First-principles data

ordered In<sub>0.75</sub>Al<sub>0.25</sub>P (space group I-42m, no. 121), biaxial ε<sub>∥</sub> = -0.8%, (100) plane
functional: LDA
calculated E<sub>g</sub>^dir: 1.009 eV
experiment: In0.75Al0.25P (alloy, P63mc): band gap 2.05 eV (nanostructure, 300 K, cathodoluminescence)

Cu<sub>2</sub>GeS<sub>2</sub>Te (space group Imm2, no. 44)
functional: HSE12s
calculated E<sub>g</sub>^dir: 1.449 eV

S<sub>3</sub>Se<sub>3</sub>Sn<sub>2</sub>Zr (space group P3m1, no. 156), biaxially strained by +1% in the (0001) plane, cell otherwise fixed
functional: HSE06+D3(BJ)
calculated E<sub>g</sub>^dir: 1.597 eV
E<sub>strain</sub>: 2.368 meV atom⁻¹
average in-plane stress (tensile positive): 1.603 GPa

Ge5S4Se (space group R-3m)
functional: HISS+SOC
calculated E<sub>g</sub>^dir: 0.307 eV

wurtzite AlAs (space group P63mc), at 2 GPa
functional: HSE03
calculated E<sub>g</sub>^dir: 2.438 eV
experiment: AlAs (zinc blende, F-43m) at ambient pressure: smallest direct gap 3.03 eV (300 K)

molybdenum trioxide (space group P6<sub>3</sub>, no. 173)
functional: HSE
calculated E<sub>g</sub>^dir: 3.886 eV
experiment: MoO3 (orthorhombic alpha-MoO3, Pnma): smallest direct gap 3.2 eV (nanostructure, diffuse reflectance spectroscopy)

GeI<sub>6</sub>SbTl (space group P312, no. 149)
functional: GGA-PBEsol
calculated E<sub>g</sub>^dir: 1.427 eV

LiRbS<sub>2</sub>Zn (space group C2/c, no. 15), biaxial ε<sub>∥</sub> = +3%, (100) plane
functional: HSE
calculated E<sub>g</sub>^dir: 3.610 eV

Lu2CN2O2 (space group P63/mmc)
functional: GGA-PBEsol
calculated E<sub>g</sub>^dir: 3.772 eV

In2PSb (space group I-42d)
functional: MN15
calculated E<sub>g</sub>^dir: 1.526 eV

hafnium oxide (space group P4<sub>2</sub>/nmc, no. 137)
functional: WC
calculated E<sub>g</sub>^dir: 4.712 eV
experiment: HfO2 (monoclinic, P21/c): smallest direct gap 5.61 eV (powder, 300 K, diffuse reflectance)

ClGaS (space group R3m, no. 160), fixed AlSCl cell
functional: DSH
calculated E<sub>g</sub>^dir: 5.039 eV